Computed values

CaAg2WS4 [Imm2]
functional: DFT (r2SCAN)
crystallographic density Dx: 5.36 g/cm3
energy relative to competing phases: 233 meV/atom
E_coh per atom: 4.22 eV/atom
electronic density of states at the Fermi level N(EF): 0.16 per eV per atom

CaBe4CN2 [Amm2]
functional: DFT (r2SCAN)
shear modulus μ: 74 GPa
modulus of elasticity: 192 GPa

GaAlS3 [Cc]
functional: DFT (r2SCAN)
volume: 21.9 Å³ per atom

moly disulfide (MoS2) [P-62c]
functional: r2SCAN+D4
volume: 18.9 Å³ per atom
experimental value: MoS2 (R3m): volume = 17.68 Å³/atom (diffraction)